Calculated properties

At the SevenNet-0 (machine-learned potential) level, a (11-20)-oriented delafossite CuLaO2 surface [R-3m] (7.6 Å film) shows a surface formation energy of 0.64 J m⁻².

According to PET-OMat-S+D3(BJ) (machine-learned potential), the point defect Ge(Al) (next to 3 As and 1 P) in Al2PAs [R3m] (under +0.5% of biaxial strain in the (0001) plane ({111} on the underlying cubic axes), 1 in 14) has a substitution energy E_sub of 1.17 eV.

According to HSE06@PBE, the (010) surface of InGa2As3 [Imm2] (18.3 Å film) has a conduction band minimum below the vacuum level of 3.97 eV.

At the DFT-PBE level, the (10-11) surface of AuAg [R-3m] (10.1 Å film) shows a mean nearest-neighbor separation of 2.875 angstrom, a distance between the top and bottom atomic planes of the slab of 9.035 angstrom and a closest atom–atom distance of 2.826 angstrom.

At the DFT-PBEsol level, a 2D form of Bi4SeTe5 shows an E_vac − E_VBM of 5.37 eV.

According to MACE-MPA-0 (machine-learned potential), corundum-type In2O3 [R-3c] has an average volume per atom of 13.2 Å³/atom. In the lab, it shows a volume of 12.61 Å³/atom (diffraction).

According to HSE06@PBE, Ca2SeS [P4/mmm] has a theoretical VBM–CBM gap of 3.23 eV.

At the MACE-MPA-0 (machine-learned potential) level, a (010)-oriented In3Ag2Au3Pd4 surface [Imm2] (12.6 Å film) shows a surface formation energy of 0.96 J m⁻².

At the DFT-r2SCAN level, Ni2CeGe2 [I4/mmm] shows a density of states N(E) averaged over approximately EF ± 0.4 eV of 1.577 states/eV per atom.

At the DFT-PBE level, the point defect Cd(In) (next to 3 As and 1 P) in In3P2As [P3m1] (1 in 12) shows a unit cell dimension a of 4.239 angstrom, an average nearest-neighbor distance at the 4-coordinate dopant site of 2.613 angstrom and a lattice volume change on a per-atom basis of -0.322 %.

At the PET-OMAD-S (machine-learned potential) level, Ga4As3P [P-43m] shows a longitudinal sound velocity vl (polycrystalline) of 4.854 km/s, a transverse acoustic velocity vT in polycrystalline form of 2.776 km/s and a Debye temperature from elastic wave velocities of 327.6 K.

According to DFT-PBEsol, a (100)-oriented Si3GeSn2 surface [Imm2] (4.1 Å film, hydrogen-capped) has a surface formation energy with respect to the bulk and H2 molecules of 0.213 J m⁻².

At the MACE-MPA-0 (machine-learned potential) level, Eu3BaO4 [Pm-3m] shows an E_f of -2.76 eV atom⁻¹.

At the DFT-PBEsol level, a (10-11)-oriented corundum-type Ti2O3 surface [R-3c] (6.3 Å film) shows a mean nearest-neighbor separation of 1.892 angstrom, a distance between the top and bottom atomic planes of the slab of 5.732 angstrom and a closest atom–atom distance of 1.828 angstrom.

At the DFT-PBEsol level, TiZrPbSnO6 [Imm2] shows an ε∞ (isotropic average) of 6.898 and an orientationally averaged refractive index in the long-wavelength limit of 2.626.

At the DFT-PBEsol level, Fe2CoO4 [Fd-3m] shows an average volume per atom of 9.2 Å³/atom.

At the rev-vdW-DF2 level, the (001) surface of LiAgF4 [P21/c] (12.1 Å film) shows an E_vac − E_VBM of 9.02 eV.

At the BLYP level, a (001)-oriented cubic PtBaAs surface (13.4 Å film) shows a theoretical VBM–CBM gap of 0.00 eV.

According to DFT-r2SCAN, Hf4Ni7Ge6 [Im-3m] has a unit cell dimension a of 7.839 angstrom.

According to SevenNet-l3i5 (machine-learned potential), Si4Ge3C [P3m1] has an E_f of 0.26 eV atom⁻¹.

At the DFT-PBEsol level, the point defect Ta(Ir) in rutile-type IrO2 (1 in 8) shows a unit cell dimension a of 4.535 angstrom, a c lattice constant of 3.149 angstrom, an average nearest-neighbor distance at the 6-coordinate dopant site of 1.980 angstrom and a lattice volume change on a per-atom basis of 1.726 %.

According to BLYP, W-site vanadium in WSBr [F-43m] (1 in 8) (remark: doubtful: it includes the strain energy of another functional's geometry) has a substitution energy E_sub of -1.18 eV.

According to DFT-PBE, a slab cut parallel to the (100) plane of SnSi (about 11 Å thick, with Al for the outermost Si) (remark: doubtful) has a density of states N(E) averaged over approximately EF ± 0.2 eV of 0.483 states/eV per atom.

At the LAK level, NbTaCP [P-6m2] shows a density of states N(E) averaged over approximately EF ± 0.4 eV of 0.423 states/eV per atom.

At the PET-OMat-S (machine-learned potential) level, Zn17LuY [R3m] shows an average volume per atom of 16.0 Å³/atom.

At the DFT (LDA) level, Hf2TiS3Se3 [Cm] (remark: doubtful: the gap is so narrow that the bands may be crossed or inverted) shows a theoretical Eg^dir of 0.237 eV.

According to DFT-PBE, the point defect Li(i)⁰ in TiZr2HfO8 [Pm] (24-atom cell, from the pure elements) has an energy of formation of 0.43 eV.

According to DFT-PBEsol, BiCa4SbO [I4mm] has a unit cell dimension a of 4.655 angstrom, a c lattice constant of 16.37 angstrom, a ρ of 4.747 g/cc, a mean nearest-neighbor separation of 2.685 angstrom and an average distance from Bi to its 9 nearest neighbors of 3.308 angstrom.

At the DFT-PBEsol level, RuIrGaAl [P4mm] shows a density of states N(E) averaged over approximately EF ± 0.2 eV of 0.407 states/eV per atom and an average Fermi velocity of 5.513 10⁵ m/s.

At the DFT-PBEsol level, a (11-20)-oriented OsMo surface [P-6m2] (9.6 Å film) shows a workfunction of 4.45 eV.

According to DFT-PBE, a slab cut parallel to the (100) plane of MoWSi4 (about 9 Å thick ({110} on the underlying tetragonal axes)) has a theoretical VBM–CBM gap of 0.00 eV.

At the DFT (LDA) level, the point defect O(N) (next to 3 Al and 3 Y) in Al2YN3 [P21/m] (1 in 12) shows a theoretical largest energy gap near the Fermi level of 1.474 eV and a theoretical energy gap between occupied and unoccupied states of 0.000 eV.